Crystal & Space group & System & Functional & Remark & Result & observed \\
\hline
CdHg$_3$S$_4$ & R3m & +2.4% uniaxial deformation along [11-20] & SevenNet-l3i5+D3(BJ) (machine-learned potential) & - & elastic strain energy 1.584 meV per atom; uniaxial tensile stress (negative in compression) 0.816 GPa & - \\
MgSn$_5$Te$_6$ & C2/m & - & DFT-PBEsol & - & formation energy from the elements -0.37 eV per atom & - \\
KYbS$_2$ & P6$_3$/mmc & - & MACE-MPA-0 (machine-learned potential) & doubtful: it relaxed to a cell whose proportions differ from the given one's by over 8% & formation energy from the elements -1.32 eV per atom & - \\
BaFeGeO$_6$ & P312 & - & rSCAN & doubtful: it includes the strain energy of another functional's geometry & formation energy from the elements -1.75 eV per atom & - \\
Mg$_2$GeO$_4$ & I4/mmm & under 16 GPa & SevenNet-l3i5+D3(BJ) (machine-learned potential) & - & volume per atom 9.6 Å^3/atom & Mg2GeO4 (Fd-3m) at ambient pressure: volume = 10.01 Å³/atom (diffraction) \\
La2NiGa4Ge2 & I4/mmm & - & DFT-PBEsol & - & formation energy from the elements -0.62 eV per atom & - \\
Co$_2$B & I4/mcm & - & DFT (r2SCAN) & - & magnetic moment 0.90 μB per atom & net moment = 0.54 μB/atom (at a low temperature, by magnetometry, on a single crystal) \\
Ga$_3$PBi$_2$ & P4/mmm & - & MS-PBEl & - & DOS within ~0.2 eV of E$_F$ 0.461 states/eV per atom & - \\
V10Fe & C2/m & - & BLYP & - & DOS within ~0.4 eV of E$_F$ 1.313 states/eV per atom & - \\
GeAsS$_3$ & C2/m & - & rev-vdW-DF2 & - & formation energy from the elements -0.29 eV per atom & - \\
Cd$_4$Se$_3$Te & - & two-dimensional (2D) nanosheet & hybrid DFT (HSE06) & doubtful & electron affinity χ 4.50 eV & - \\
Mg$_4$SnTe$_4$Se & Cm & - & GLLB-SC & - & m$_e$* 0.87 m_0 & - \\
Ag3LaGa2O6 & C2/m & +1% uniaxial strain along [100] & DFT (r2SCAN) & doubtful & hole effective mass (harmonic mean over directions) 1.417 m_0 & - \\
LaY3Ag2 & P4/mmm & +3.6% uniaxial strain along [110] & DFT (r2SCAN) & - & lattice constant a 3.675 Å; c-axis length 12.53 Å; calculated density 6.102 g/cm3; mean nearest-neighbour (NN) spacing 3.185 Å; minimum distance from Y to its nearest neighbors 3.077 Å; longest center-to-vertex distance in the Y coordination polyhedron 3.223 Å & - \\
Sr$_2$CaB$_6$O$_{12}$ & R-3 & using the Ba$_2$CaB$_6$O$_{12}$ cell parameters & hybrid DFT (HSE06) & - & mean nearest-neighbour (NN) spacing 1.523 Å; avg. NN distance at the Sr site (9 neighbors) 2.829 Å & - \\
RuW$_3$Ni$_2$Co$_2$Al$_8$ & Fmmm & - & optB86b-vdW & - & DOS within ~0.4 eV of E$_F$ 0.650 states/eV per atom & - \\